DFT results

We ran PBE+U on orthorhombic Li$_{2}$MnVF$_{7}$ (Imma) and found that its unit-cell edge length a is 7.653 angstrom, its b is 10.62 angstrom and its unit cell dimension c is 7.088 angstrom.

We ran r2SCAN meta-GGA on NaScF4 (P-6) (+1% biaxial strain in the (11-20) plane) and found that its unit-cell edge length a is 5.834 angstrom, its unit cell dimension c is 6.552 angstrom, its ρ is 3.752 g/cm³, its mean nearest-neighbor separation is 2.181 angstrom, its minimum first-shell distance around F is 2.129 angstrom and its distance from F to its farthest first-shell neighbor is 2.716 angstrom.

When monoclinic Ni$_{3}$Sn$_{2}$Bi$_{2}$ (Cm) (ε$_{biax}$ = -2% in the (010) plane) is calculated with DFT (PBEsol), the unit-cell edge length a is 12.18 angstrom, the b is 4.189 angstrom, the unit cell dimension c is 5.268 angstrom, the ρ is 10.63 g/cm³, the mean nearest-neighbor separation is 2.605 angstrom and the minimum first-shell distance around Bi is 2.598 angstrom.

When rhombohedral FeNi$_{5}$O$_{8}$ (R$\bar{3}$m) is calculated with PBE+U, the unit-cell edge length a is 5.876 angstrom and the unit cell dimension c is 14.62 angstrom.

When Ge2SiC (P-6m2) (at 0.5 GPa) is calculated with r2SCAN+D3(BJ), the unit-cell edge length a is 3.653 angstrom, the unit cell dimension c is 7.266 angstrom, the ρ is 3.666 g/cm³, the mean nearest-neighbor separation is 2.109 angstrom, the minimum first-shell distance around Ge is 2.109 angstrom and the distance from Ge to its farthest first-shell neighbor is 2.109 angstrom.

When Ca2FeSbO6 (P21/m) is calculated with PBE+U, the unit-cell edge length a is 5.488 angstrom, the b is 7.792 angstrom, the unit cell dimension c is 5.652 angstrom and the lattice parameter β (conventional cell) is 90.10 degrees.

We ran r2SCAN meta-GGA on orthorhombic V$_{3}$B$_{4}$ (Immm) (ε$_{biax}$ = -2% in the (010) plane) and found that its unit-cell edge length a is 2.910 angstrom, its b is 3.065 angstrom, its unit cell dimension c is 12.90 angstrom, its ρ is 5.659 g/cm³, its mean nearest-neighbor separation is 1.928 angstrom and its minimum first-shell distance around B is 1.695 angstrom. Experimentally, V3B4 (Immm) has a = 2.986, b = 3.03, c = 13.18 Å (diffraction, on the paper's own axes). Experimentally, unstrained V3B4 (Immm) has a density of 5.5 g/cm³ (given as specific gravity).

When ilmenite-type SnMnO$_{3}$ (at a pressure of 2.5 GPa) is calculated with DFT (PBEsol), the unit-cell edge length a is 5.339 angstrom, the unit cell dimension c is 14.27 angstrom, the ρ is 6.269 g/cm³, the mean nearest-neighbor separation is 2.054 angstrom, the minimum first-shell distance around Mn is 2.079 angstrom and the distance from Mn to its farthest first-shell neighbor is 2.289 angstrom. In the lab, SnMnO3 (R-3) at ambient pressure shows a = 5.359, c = 14.505 Å (diffraction).